When triclinic AuGe₂BO₆ in P1 (no spin) is calculated with DFT-r2SCAN, the volume is 15.1 A^3/atom.
When tetragonal Hf₂Ti₂Pd in I4/mmm (no spin) is calculated with DFT-r2SCAN, the volume is 18.4 A^3/atom.
We ran DFT-r2SCAN on NiGe4 in I4/mmm and found that its volume is 17.6 A^3/atom.
We ran DFT-r2SCAN on hexagonal YMn₃Au₂ in P6/mmm and found that its volume is 18.9 A^3/atom.
When NiS in Fm-3m is calculated with r2SCAN+rVV10, the volume is 13.9 A^3/atom. Experimentally, NiS (R3m) has a volume of 13.96 Å³/atom (diffraction).
When tetragonal Cu₂NiWS₅ in I4̄2m is calculated with r2SCAN+rVV10, the volume is 20.0 A^3/atom.
We ran DFT-r2SCAN on hexagonal V₅Ru₃B₁₂ in P6̄m2 and found that its volume is 8.7 A^3/atom.
We ran DFT-r2SCAN on hexagonal MoRh₆Pd in P6̄m2 and found that its volume is 14.0 A^3/atom.
When MgNi3Fe5Cr3O16 in Cm is calculated with DFT-r2SCAN, the volume is 10.2 A^3/atom.
We ran r2SCAN+rVV10 on monoclinic MnCuZnP₂ in P2₁ and found that its volume is 14.3 A^3/atom.
When triclinic IrO₃F in P1̄ is calculated with r2SCAN+rVV10, the volume is 11.9 A^3/atom.
We ran DFT-r2SCAN on monoclinic AlHfBO₅ in P2₁/c and found that its volume is 10.1 A^3/atom.
When TiGe2N4 in P21/m (no spin) is calculated with DFT-r2SCAN, the volume is 12.9 A^3/atom.
When monoclinic Cu₂ScAlO₄ in P2₁/m is calculated with DFT-r2SCAN, the volume is 11.3 A^3/atom.
When hexagonal phosphoric anhydride in R3c is calculated with r2SCAN+rVV10, the volume is 13.6 A^3/atom. Experiment gives P4O10 (R3c) a volume of 14.48 Å³/atom (diffraction).
We ran DFT-r2SCAN on orthorhombic Mo₆AgC in Amm2 and found that its volume is 14.7 A^3/atom.